{"compound": "SSeTe₂W₂", "space_group": "P3m1, no. 156", "system": "-1.5% (0001) biaxial strain", "method": "r2SCAN+D3(BJ)", "V/N [Å3/atom]": 21.7}
{"compound": "zinc-blende GeSi", "method": "MS2", "calculated lowest direct band-gap energy E_dir [eV]": 2.524}
{"compound": "GaIn₂P₃", "space_group": "Imm2, no. 44", "system": "-0.8% [001] uniaxial strain", "method": "GGA-PBEsol", "V/N [Å3/atom]": 23.4}
{"compound": "AlCuTa₂", "space_group": "Pmmm, no. 47", "method": "revTPSS", "remark": "doubtful: it includes the strain energy of another functional's geometry", "ΔHf [eV atom⁻¹]": -0.04}
{"compound": "Si₅Sn₃", "space_group": "P-43m, no. 215", "method": "GGA-PBE", "harmonic average of the effective mass of holes over crystal directions [m_0]": 0.131, "polycrystalline shear modulus in the Voigt-Reuss-Hill approximation [GPa]": 41.55, "polycrystalline Young's modulus (Hill) [GPa]": 102.0, "second-order elastic constant C11 [GPa]": 103.1, "second-order elastic constant C12 [GPa]": 41.78}
{"compound": "AlGaSe₃", "space_group": "R-3c, no. 167", "method": "PET-MAD-S 1.6 (machine-learned potential)", "ΔHf [eV atom⁻¹]": -0.64}
{"compound": "Zn2SSe", "space_group": "P3m1", "system": "-4.5% biaxial strain in the (0001) plane", "method": "GW (G₀W₀@LDA)", "calculated band gap Eg [eV]": 1.99}
{"compound": "Eu2Sm9Fe4In9", "space_group": "Cmmm", "method": "PBE+U", "ΔHf [eV atom⁻¹]": -0.26}
{"compound": "fluorite-type F₂Mg", "system": "[110] axis strained by -3%, remaining dimensions unchanged", "method": "GGA-PBE", "harmonic average of the effective mass of holes over crystal directions [m_0]": 1.971, "strain energy Es [meV per atom]": 5.744, "uniaxial stress (tension positive) [GPa]": -5.237}
{"compound": "As₄In₈NP₃", "space_group": "R3m, no. 160", "method": "MACE-MPA-0 (machine-learned potential)", "polycrystalline shear modulus in the Voigt-Reuss-Hill approximation [GPa]": 23.59, "polycrystalline Young's modulus (Hill) [GPa]": 62.59, "second-order elastic constant C11 [GPa]": 98.31, "second-order elastic constant C12 [GPa]": 43.53, "second-order elastic constant C13 [GPa]": 37.91, "second-order elastic constant C33 [GPa]": 105.4}
{"compound": "Co₂Mo₉Os₄", "space_group": "Cmm2, no. 35", "method": "GGA-PBE", "a [angstrom]": 13.38, "b lattice parameter [angstrom]": 13.45, "c [angstrom]": 4.933}
{"compound": "Al4Se3S", "space_group": "R3m", "method": "PBEsol+D3", "calculated band gap Eg [eV]": 1.08}
{"compound": "BaCaO₆Zr₂", "space_group": "P4mm, no. 99", "method": "DFT-LDA", "remark": "doubtful", "harmonic average of the effective mass of holes over crystal directions [m_0]": 1.671}
{"compound": "AsB₂Ga₂N₃", "space_group": "Pmm2, no. 25", "system": "pressure: 8 GPa", "method": "GGA-PBE", "conduction-band effective mass [m_0]": 0.41}
{"compound": "AlAs₃Ga₂", "space_group": "Cm, no. 8", "method": "GGA-PBEsol", "calculated lowest direct band-gap energy E_dir [eV]": 0.637}
{"compound": "HgPb₄Se₆Sn", "space_group": "P-3m1, no. 164", "method": "GGA-PBE", "crystallographic density Dx [g/cm^3]": 7.859, "mean NN distance [angstrom]": 3.037, "a [angstrom]": 4.333, "c [angstrom]": 21.08, "mean bond length between the Se site and its 6 nearest neighbours [angstrom]": 3.058}
{"compound": "CSi", "space_group": "R3m, no. 160", "system": "pressure: 9 GPa", "experiment": "CSi (P3m1) at ambient pressure: volume 10.33 Å³/atom (diffraction)", "method": "GGA-PBEsol", "V/N [Å3/atom]": 10.0}
{"compound": "Cl₂S₄Sc₂V", "space_group": "I4/mmm, no. 139", "method": "PET-OMat-S (machine-learned potential)", "ΔHf [eV atom⁻¹]": -1.39}
{"compound": "GeSi₂", "space_group": "P-3m1, no. 164", "system": "-2.4% (0001) biaxial strain", "method": "GGA-PBEsol", "a [angstrom]": 3.808, "c [angstrom]": 9.663, "crystallographic density Dx [g/cm^3]": 3.526, "mean NN distance [angstrom]": 2.353, "shortest bond length from Ge to its first coordination sphere [angstrom]": 2.383, "maximum distance from Ge to its first-shell neighbors [angstrom]": 2.397}
{"compound": "GaAlP2", "space_group": "P3m1", "system": "at 6 GPa", "method": "r2SCAN meta-GGA", "remark": "without LO-TO splitting", "highest optical phonon frequency at Γ [cm⁻¹]": 485}
{"compound": "InP", "space_group": "R-3m, no. 166", "experiment": "InP (F-43m): Poisson's ratio 0.36, microindentation hardness 4.1 GPa, transverse speed of sound 3.1 km/s; InP (zincblende, F-43m): longitudinal speed of sound 5.13 km/s (300 K)", "method": "GGA-PBEsol", "second-order elastic constant C33 [GPa]": 141.4, "second-order elastic constant C44 [GPa]": 25.97, "polycrystalline Poisson's ratio ν (Hill average)": 0.277, "Vickers hardness (empirical model) [GPa]": 4.741, "longitudinal wave speed cL in a polycrystal [km s⁻¹]": 4.664, "speed of sound (shear waves, polycrystal) [km s⁻¹]": 2.589}
{"compound": "antifluorite Cl₆K₂Re", "space_group": "Fm-3m, no. 225", "method": "PBE0@PBE", "calculated band gap Eg [eV]": 3.34}
{"compound": "Cd₂STe", "space_group": "Cm, no. 8", "system": "+3% (010) biaxial strain", "method": "PET-OMAD-S+D3(BJ) (machine-learned potential)", "V/N [Å3/atom]": 29.0}
{"compound": "ZrCuHg2", "space_group": "F-43m", "system": "+2% biaxial strain in the (001) plane", "experiment": "unstrained ZrCuHg2 (F-43m): volume 21.07 Å³/atom (diffraction)", "method": "GGA-PBE", "V/N [Å3/atom]": 19.4}
{"compound": "Ni₄Si₃Ti", "space_group": "R3, no. 146", "method": "RPBE", "calculated band gap Eg [eV]": 0.00}
{"compound": "Ag₂PdSn", "space_group": "P3m1, no. 156", "system": "pressure: 8 GPa", "method": "r2SCAN meta-GGA", "V/N [Å3/atom]": 17.4}
{"compound": "CrMoN₂", "space_group": "Pmm2, no. 25", "method": "RPBE", "V/N [Å3/atom]": 9.4}
{"compound": "AlFPbS₂", "space_group": "P4/mmm, no. 123", "system": "+6.75% [001]/[100] shear strain", "method": "GGA-PBEsol", "calculated lowest direct band-gap energy E_dir [eV]": 0.585}
{"compound": "O₄TiZr", "space_group": "Cm, no. 8", "system": "-0.8% [010] uniaxial strain", "method": "GGA-PBEsol", "remark": "doubtful", "harmonic average of the effective mass of holes over crystal directions [m_0]": 4.677}
{"compound": "Al3GaAs4", "space_group": "P-43m", "system": "-2.25% biaxial strain in the (111) plane", "method": "GGA-PBEsol", "remark": "doubtful", "low-frequency dielectric constant": 12.2}
{"compound": "K2SbNbO6", "space_group": "Fm-3m", "method": "GGA-PBE", "polycrystalline Poisson's ratio ν (Hill average)": 0.206, "longitudinal wave speed cL in a polycrystal [km s⁻¹]": 7.787, "speed of sound (shear waves, polycrystal) [km s⁻¹]": 4.738, "θD from elastic constants [K]": 657.8}
{"compound": "BiGaGe₂Te₅", "space_group": "P3m1, no. 156", "system": "+1% [1-100] uniaxial strain", "method": "r2SCAN+rVV10", "a [angstrom]": 4.182, "c [angstrom]": 17.57, "crystallographic density Dx [g/cm^3]": 6.695}